First-principles data

SevenNet-l3i5 (machine-learned potential) gives Mg₂Cd₃AgCu₂ (space group No. 21) an atomic volume of 17.9 A^3/atom.

SevenNet-0 (machine-learned potential) predicts that In7P5Sb2 (space group R3m) has an atomic volume of 29.1 A^3/atom.

CHGNet 0.3.0 (machine-learned potential) gives nickeline (NiAs) (space group No. 194) ((0001) in-plane biaxial strain of +2.25%) an atomic volume of 14.6 A^3/atom. In the lab, unstrained NiAs (P63/mmc) shows a volume of 14.07 Å³/atom (diffraction).

r²SCAN predicts that Ca₂RhZnO₆ (space group No. 12) has an atomic volume of 11.6 A^3/atom.

GGA-PBEsol gives Zr₂Pd₂InAs (space group No. 122) an atomic volume of 19.9 A^3/atom.

WC gives V₄Fe₅Ge (space group No. 123) an atomic volume of 11.6 A^3/atom.

AM05 gives AgHg₂InS₄ (space group No. 8) an atomic volume of 25.2 A^3/atom.

MACE-MPA-0 (machine-learned potential) gives Hg₂Cd₂S₃Se (space group No. 123) an atomic volume of 22.2 A^3/atom.

r2SCAN+rVV10 gives PtAgCu₂Al₆ (space group No. 156) an atomic volume of 15.6 A^3/atom.

GGA-PBEsol gives CaPd₄O₈ (space group No. 166) ((0001) in-plane biaxial strain of -3%) an atomic volume of 13.5 A^3/atom.

r²SCAN gives Pd4CuIn5 (space group P3m1) an atomic volume of 18.7 A^3/atom.

GGA-PBEsol gives ZrB12 (space group Fm-3m) (+2.4% biaxial strain in the (111) plane) an atomic volume of 8.0 A^3/atom. In the lab, unstrained ZrB12 (Fm-3m) shows a volume of 7.81 Å³/atom (140 K, diffraction).

GGA-PBEsol predicts that NiSc2S4 (space group Fd-3m) (remark: not the ground state) has an atomic volume of 19.1 A^3/atom.

GGA-PBEsol gives HfWTi₂Si₄ (space group No. 25) (under an applied pressure of 12 GPa) an atomic volume of 14.2 A^3/atom.

SevenNet-l3i5 (machine-learned potential) predicts that UReB₃ (space group No. 194) has an atomic volume of 11.4 A^3/atom. Measurements on it find a volume of 11.40 Å³/atom (diffraction).

PET-OMat-S (machine-learned potential) gives Fe2CoNiB4 (space group Amm2) (+0.5% biaxial strain in the (010) plane) an atomic volume of 7.9 A^3/atom.

GGA-PBEsol gives SrGaTaS₅ (space group No. 15) an atomic volume of 22.8 A^3/atom.

GGA-PBEsol gives Co₂PtPd (space group No. 47) an atomic volume of 12.8 A^3/atom.

PET-OMAD-S (machine-learned potential) predicts that Ag₄Al₃ (space group No. 107) ((001) in-plane biaxial strain of -1.2%) has an atomic volume of 16.1 A^3/atom.

r²SCAN gives Sn₃Si₃C₄Ge₂ (space group No. 8) ((001) in-plane biaxial strain of -1.6%) an atomic volume of 16.1 A^3/atom.

PET-MAD-S 1.6 (machine-learned potential) gives Al₅GaN₅As (space group No. 1) ((001) in-plane biaxial strain of -1.2%) an atomic volume of 12.0 A^3/atom.

r²SCAN predicts that Ag5Au2 (space group I4/mmm) has an atomic volume of 17.3 A^3/atom.

PET-OMat-S (machine-learned potential) gives NbWAl10 (space group P312) an atomic volume of 15.8 A^3/atom.

GGA-PBEsol gives MgScS₂ (space group No. 166) an atomic volume of 17.2 A^3/atom.

PET-OMat-S (machine-learned potential) gives Ta₅W₂ (space group No. 139) an atomic volume of 17.6 A^3/atom.

PET-OMat-S+D3(BJ) (machine-learned potential) predicts that HgCoC₄N₄Se₄ (space group No. 82) (remark: doubtful: it relaxed to a cell whose proportions differ from the given one's by over 8%) has an atomic volume of 21.0 A^3/atom. As measured, HgCoC4N4Se4 (I-4) has a volume of 21.00 Å³/atom (213 K, diffraction).

r²SCAN predicts that CaPd6Bi (space group Cmmm) (P4/mmm order) has an atomic volume of 17.1 A^3/atom.

PET-OMat-S (machine-learned potential) gives Nb₂MoWPt₂Al₁₀ (space group No. 42) (under an applied pressure of 7.5 GPa) an atomic volume of 14.9 A^3/atom.

AM05 predicts that CsCl-type TiAu (under an applied pressure of 5 GPa) has an atomic volume of 16.1 A^3/atom. In the lab, TiAu (Pm-3m) at ambient pressure shows a volume of 17.23 Å³/atom (diffraction).

SOGGA gives Ta₅MoCo₄ (space group No. 123) an atomic volume of 14.2 A^3/atom.

r2SCAN+D3(BJ) predicts that SeOCl₂ (space group No. 29) has an atomic volume of 23.0 A^3/atom.

BLYP predicts that Cu₂CdSiS₄ (space group No. 121) has an atomic volume of 20.8 A^3/atom. Experiment gives Cu2CdSiS4 (Pmn21) a volume of 19.24 Å³/atom (diffraction).